{"formula": "zinc-blende beryllium telluride", "case": "(110) in-plane biaxial strain of +2.4%", "observed": "unstrained BeTe (zinc blende, F-43m): smallest direct gap 4.1 eV (300 K, optical reflection)", "xc": "HSE12s", "calculated E_g^dir [eV]": 4.041}
{"formula": "spinel trisilicon tetranitride", "case": "[111] axis strained uniaxially by +4.5%", "observed": "unstrained Si3N4 (P63/m): highest zone-centre phonon 1047 cm⁻¹ (Raman)", "xc": "r2SCAN", "remark": "without LO-TO splitting", "highest phonon wavenumber at q = 0 (without LO–TO splitting) [1/cm]": 940}
{"formula": "tetragonal V2Al", "sg": "No. 139", "xc": "PET-MAD-S 1.6 (machine-learned potential)", "formation energy per atom [eV/atom]": -0.2}
{"formula": "BeSiP2", "sg": "I-42d", "xc": "LDA", "mean atomic volume [Å³/atom]": 16}